Calculations on Al$_3$O$_3$(PO$_4$) (R3m) with DFT-r2SCAN yield a mean sound velocity (Debye average) of 5.97 km s⁻¹, a max. P-wave velocity V$_P$ over all directions of 10.19 km s⁻¹, a minimum sound velocity over all directions of 5.02 km s⁻¹, an acoustic impedance Z (polycrystal) of 32.5 MRayl and a minimum lattice thermal conductivity at room temperature (Cahill model) of 1.60 W m-1 K-1. With DFT-r2SCAN, we obtain for zinc-blende BeSe (F-43m) a mean sound velocity (Debye average) of 4.02 km s⁻¹, a max. P-wave velocity V$_P$ over all directions of 6.40 km s⁻¹, a minimum sound velocity over all directions of 3.12 km s⁻¹, an acoustic impedance Z (polycrystal) of 25.7 MRayl and a minimum lattice thermal conductivity at room temperature (Cahill model) of 0.97 W m-1 K-1. With r2SCAN+rVV10, we obtain for SnTe (R3m) a mean sound velocity (Debye average) of 2.04 km s⁻¹, a max. P-wave velocity V$_P$ over all directions of 4.13 km s⁻¹, a minimum sound velocity over all directions of 1.40 km s⁻¹, an acoustic impedance Z (polycrystal) of 21.1 MRayl and a minimum lattice thermal conductivity at room temperature (Cahill model) of 0.39 W m-1 K-1. In experiments on SnTe (Fm-3m), the mean speed of sound is 2.066 km/s (polycrystal, 295 K, ultrasonic pulse-echo). Calculations on ScGa(BO3)2 (R-3) with DFT-r2SCAN yield a mean sound velocity (Debye average) of 5.40 km s⁻¹, a max. P-wave velocity V$_P$ over all directions of 10.00 km s⁻¹, a minimum sound velocity over all directions of 4.13 km s⁻¹, an acoustic impedance Z (polycrystal) of 36.9 MRayl and a minimum lattice thermal conductivity at room temperature (Cahill model) of 1.62 W m-1 K-1. With r2SCAN+U, we obtain for Ti$_2$VO$_5$ (C2/c) a mean sound velocity (Debye average) of 4.92 km s⁻¹, a max. P-wave velocity V$_P$ over all directions of 8.82 km s⁻¹, a minimum sound velocity over all directions of 3.90 km s⁻¹, an acoustic impedance Z (polycrystal) of 36.5 MRayl and a minimum lattice thermal conductivity at room temperature (Cahill model) of 1.44 W m-1 K-1. With r2SCAN+rVV10, we obtain for SrTh2Te5 (I4/mcm) a mean sound velocity (Debye average) of 1.91 km s⁻¹, a max. P-wave velocity V$_P$ over all directions of 3.63 km s⁻¹, a minimum sound velocity over all directions of 1.53 km s⁻¹, an acoustic impedance Z (polycrystal) of 23.5 MRayl and a minimum lattice thermal conductivity at room temperature (Cahill model) of 0.35 W m-1 K-1. Calculations on fresnoite-type K$_2$V$_3$O$_8$ with r2SCAN+U yield a mean sound velocity (Debye average) of 2.61 km s⁻¹, a max. P-wave velocity V$_P$ over all directions of 6.81 km s⁻¹, a minimum sound velocity over all directions of 1.79 km s⁻¹, an acoustic impedance Z (polycrystal) of 13.9 MRayl and a minimum lattice thermal conductivity at room temperature (Cahill model) of 0.80 W m-1 K-1. Calculations on LiNbO$_2$ (P6$_3$/mmc) with DFT-r2SCAN yield a mean sound velocity (Debye average) of 4.72 km s⁻¹, a max. P-wave velocity V$_P$ over all directions of 8.86 km s⁻¹, a minimum sound velocity over all directions of 3.35 km s⁻¹, an acoustic impedance Z (polycrystal) of 42.5 MRayl and a minimum lattice thermal conductivity at room temperature (Cahill model) of 1.51 W m-1 K-1. Calculations on BaMgTe$_2$ (Pnma) with r2SCAN+rVV10 yield a mean sound velocity (Debye average) of 2.15 km s⁻¹, a max. P-wave velocity V$_P$ over all directions of 3.65 km s⁻¹, a minimum sound velocity over all directions of 1.67 km s⁻¹, an acoustic impedance Z (polycrystal) of 17.1 MRayl and a minimum lattice thermal conductivity at room temperature (Cahill model) of 0.37 W m-1 K-1. With DFT-r2SCAN, we obtain for LiTaO2 (P63/mmc) a mean sound velocity (Debye average) of 3.75 km s⁻¹, a max. P-wave velocity V$_P$ over all directions of 7.14 km s⁻¹, a minimum sound velocity over all directions of 2.63 km s⁻¹, an acoustic impedance Z (polycrystal) of 56.7 MRayl and a minimum lattice thermal conductivity at room temperature (Cahill model) of 1.33 W m-1 K-1. With r2SCAN+U, we obtain for Ba$_2$AlV$_2$F$_{11}$ (P3$_2$) a mean sound velocity (Debye average) of 2.49 km s⁻¹, a max. P-wave velocity V$_P$ over all directions of 4.95 km s⁻¹, a minimum sound velocity over all directions of 1.86 km s⁻¹, an acoustic impedance Z (polycrystal) of 20.1 MRayl and a minimum lattice thermal conductivity at room temperature (Cahill model) of 0.79 W m-1 K-1. With DFT-r2SCAN, we obtain for KAlSi$_3$O$_8$ (P-1) a mean sound velocity (Debye average) of 3.70 km s⁻¹, a max. P-wave velocity V$_P$ over all directions of 8.57 km s⁻¹, a minimum sound velocity over all directions of 2.48 km s⁻¹, an acoustic impedance Z (polycrystal) of 16.4 MRayl and a minimum lattice thermal conductivity at room temperature (Cahill model) of 1.09 W m-1 K-1.